Formula	Symmetry	System	Method	Remark	Result	experiment
titanium tetrachloride	P2/c	-	HSE03	-	computed direct gap E_g,dir 3.499 eV	-
Hf3SnO8	C222	constrained to the Hf3TiO8 lattice	DFT-PBEsol	-	m_e* 0.74 m₀	-
monoclinic HfO2	P21/c	+1.5% biaxial strain in the (001) plane	DFT-PBE	-	m_e* 1.34 m₀	-
Pb2CuIn	P4/mmm	-	DFT-PBEsol	-	density of electronic states g(E) within roughly 0.2 eV on either side of the Fermi level 0.415 states/eV per atom; average Fermi velocity 9.743 10⁵ m/s; G_VRH 9.47 GPa; E_VRH 26.90 GPa; C11 65.01 GPa; C12 55.12 GPa	-
Al2PSb	R3m	-1% uniaxial strain along [0001]	PET-MAD-S 1.6+D3(BJ) (machine-learned potential)	-	E_strain 0.883 meV atom⁻¹; longitudinal stress in uniaxial tension (+) or compression (−) -1.156 GPa	-
potassium triselenide	Pnma	-	DFT-PBEsol	-	mass density 3.566 g/cm3; average nearest-neighbor distance ⟨d_NN⟩ 2.758 angstrom; length of lattice vector a 14.46 angstrom; cell length b 9.548 angstrom; unit-cell parameter c 4.253 angstrom; Se-site bond distance averaged over the first neighbor shell 2.432 angstrom	K2Se3 (Cmc21): density 3.31 g/cm³ (directly measured, not X-ray density)
PbSi4C5	R3m	-	PBE+D3	-	E_f 0.26 eV atom⁻¹	-
Li6MgF8	Fm-3m	biaxially strained by -1% in the (110) plane	HSE06@PBE	-	computed direct gap E_g,dir 10.82 eV	-
InHF2	P4/mmm	biaxially strained by -1.6% in the (001) plane	PBEsol+D3(BJ)	-	m_e* 0.29 m₀	-
thortveitite-type In2Ge2O7	C2/m	+1.2% biaxial strain in the (010) plane	PBE+D3	-	computed energy band gap 1.60 eV	unstrained In2Ge2O7 (C2/m): band gap 4.43 eV
La2RuAlO6	R-3	-1.5% uniaxial strain along [0001]	DFT-r2SCAN	-	magnetic moment 0.10 μB/atom	-
vanadium dioxide	I41/amd	-	SevenNet-l3i5 (machine-learned potential)	-	E − E(I4/mmm) -23.39 meV atom⁻¹	-
ordered Mo0.25W0.75Se2	-	ultrathin sheet, in-plane strain: +1%, biaxial	HSE06@PBE	-	valence band maximum below the vacuum level 5.35 eV	-
B5AlSb6	Cm	-	SevenNet-0 (machine-learned potential)	without LO-TO splitting	ω_max(Γ) 525 cm^-1	-
LiBeP	P4/nmm	-	PET-OMat-S (machine-learned potential)	-	B_0 59 GPa	-
fluorite magnesium fluoride	Fm-3m	-	DFT-PBE	-	computed direct gap E_g,dir 6.843 eV	MgF2 (P42/mnm): band gap 12.0 eV
Hf3TiN4	C2/m	-1.5% biaxial strain in the (010) plane	DFT-PBEsol	-	density of electronic states g(E) within roughly 0.2 eV on either side of the Fermi level 0.361 states/eV per atom	-
half-Heusler ZrCoAs	-	-	DFT-PBE	doubtful	m_e* 2.38 m₀	-
paraelectric lithium niobate	R-3c	-	rSCAN	doubtful: it includes the strain energy of another functional's geometry	E_f -2.69 eV atom⁻¹	LiNbO3 (rhombohedral, R3c): formation enthalpy -1342 kJ/mol (powder, 298 K, oxide melt solution calorimetry with thermochemical cycle)
RuIrCo	P3m1	-	AM05	doubtful: it includes the strain energy of another functional's geometry	E_f 0.09 eV atom⁻¹	-
CaZn2P2	P-3m1	biaxially strained by +1.5% in the (11-20) plane	PBE+D3	-	hole conductivity effective mass (directional harmonic mean) 0.228 m₀; E_strain 4.019 meV atom⁻¹; half-trace of the in-plane stress tensor (compression negative) 2.255 GPa	-
Ta2NbCN2	Pm	+2.25% strain along [010], no Poisson relaxation	DFT-r2SCAN	-	density of electronic states g(E) within roughly 0.2 eV on either side of the Fermi level 0.214 states/eV per atom; E_strain 11.80 meV atom⁻¹; longitudinal stress in uniaxial tension (+) or compression (−) 14.06 GPa	-
TaNb2N3	Immm	at 2 GPa	DFT-r2SCAN	-	maximum first-shell bond length around tantalum 2.197 angstrom; relative change in volume ΔV/V_0 -0.651 %	-
cubic perovskite strontium hafnate	-	at 12 GPa	DFT-r2SCAN	-	ν_H 0.270; polycrystalline longitudinal sound velocity 7.048 km s⁻¹; S-wave velocity of the polycrystalline material 3.959 km s⁻¹; elastic Debye temperature θ_D 557.0 K	SrHfO3 (orthorhombic perovskite, Pnma) at ambient pressure: longitudinal speed of sound 6118 m/s (ceramic, 298 K, 91% dense, ultrasonic pulse-echo), transverse speed of sound 3531 m/s, or 3.531 km/s (ceramic, 298 K, 91% dense, ultrasonic pulse-echo), Debye temperature 490 K (ceramic, from elastic constants, 91% dense, ultrasonic pulse-echo)
Hf2ZrS2Se4	-	sheet	r2SCAN+rVV10	-	computed energy band gap 1.13 eV	-
HfVO4	Pmn21	-	DFT-PBEsol	-	largest local spin magnetic moment μ_spin 1.038 μB	-
CrFeCuGa	P4mm	at 8 GPa	DFT-PBE	-	relative change in volume ΔV/V_0 -6.004 %	-
ordered In0.5Ga0.5S	-	ultrathin sheet	PET-OMat-S (machine-learned potential)	without LO-TO splitting	ω_max(Γ) 306 cm^-1	-
ordered W0.375Mo0.625N	Pmm2	Pmm2 configuration, 56% heteroatomic pairs	AM05	-	density of electronic states g(E) within roughly 0.4 eV on either side of the Fermi level 0.382 states/eV per atom	-
CSi2	P-3m1	-	GFN1-xTB (tight binding)	-	cell volume per atom 16.0 Å^3/atom	-
HfZr2TiO8	I-42m	-2% biaxial strain in the (110) plane	DFT-PBEsol	-	length of lattice vector a 5.031 angstrom; unit-cell parameter c 10.16 angstrom; mass density 6.940 g/cm3; average nearest-neighbor distance ⟨d_NN⟩ 1.972 angstrom; distance from hafnium to the closest atom in its first coordination shell 2.128 angstrom; maximum first-shell bond length around hafnium 2.209 angstrom	-
BaVO2S	Pmm2	+0.75% uniaxial strain along [010]	DFT-PBE	-	magnetic moment 0.19 μB/atom	-